First-principles data

Compound & Space group & System & Method & Mean atomic volume [Å³/atom] & lab value \\
\hline
HfAgGa intermetallic & P$\bar{6}$m2 & - & r2SCAN+SOC & 17.8 & - \\
TaNb2Pt3Al6 & Cmmm & - & SOGGA & 15.2 & - \\
Na2LiMoF6 & Fm-3m & - & r2SCAN+D3(BJ) & 12.4 & - \\
calcium yttrium indium nitride (CaY$_{2}$InN) & P4/mmm & - & LDA & 21.2 & - \\
calcium yttrium selenide (Ca$_{2}$YSe$_{3}$) & C2/m & - & HSEsol & 24.3 & - \\
TiAuIn & F-43m & - & PET-OMAD-S (machine-learned potential) & 20.3 & - \\
ZrNb$_{2}$Mn intermetallic & Immm & - & LDA & 16.4 & - \\
Al$_{2}$Ga$_{2}$N$_{2}$PAs & Fmm2 & - & WC & 15.8 & - \\
NbVW intermetallic & P$\bar{3}$m1 & - & HSE & 15.5 & - \\
barium silver chloride (BaAg$_{2}$Cl$_{8}$) & I422 & - & r²SCAN & 29.2 & - \\
VAl$_{2}$ intermetallic & Cmmm & - & PET-OMat-S (machine-learned potential) & 14.6 & - \\
ZrMo2N3 & P-6m2 & - & BLYP & 11.2 & - \\
Al$_{4}$P$_{2}$BiSb & P$\bar{4}$m2 & - & PET-OMAD-S (machine-learned potential) & 24.9 & - \\
cadmium mercury zinc telluride (CdHg$_{2}$Zn$_{2}$Te$_{5}$) & Imm2 & - & r²SCAN & 32.6 & - \\
Cu2ZnGeS2Se2 & Fmm2 & - & GGA-PBEsol & 19.7 & - \\
Sn$_{3}$Ge$_{2}$Pb & I$\bar{4}$m2 & - & r²SCAN & 31.9 & - \\
Sc$_{3}$IrRuTl intermetallic & I4/mmm & - & HSE & 18.6 & - \\
HgGaAlTeSe3 & P1 & - & PET-OMAD-S+D3(BJ) (machine-learned potential) & 25.6 & - \\
TaMoGe2Si2 & C2/m & - & optB88-vdW & 15.4 & - \\
zirconium niobium nickel silicide (ZrNbNiSi$_{3}$) & Amm2 & - & LDA & 15.0 & - \\
Au$_{4}$Cu intermetallic & I4/mmm & - & EAM (force field) & 16.0 & - \\
CsNaPdH2 & I4mm & -0.75% biaxial strain in the (001) plane & GGA-PBEsol & 21.3 & - \\
rubidium gold selenide (RbAu$_{3}$Se$_{2}$) & P$\bar{3}$m1 & - & SCAN & 28.9 & volume 28.17 Å³/atom (diffraction) \\
Zr$_{3}$Sc$_{3}$Ru$_{2}$Au$_{4}$ intermetallic & I4/mmm & - & TM & 18.5 & - \\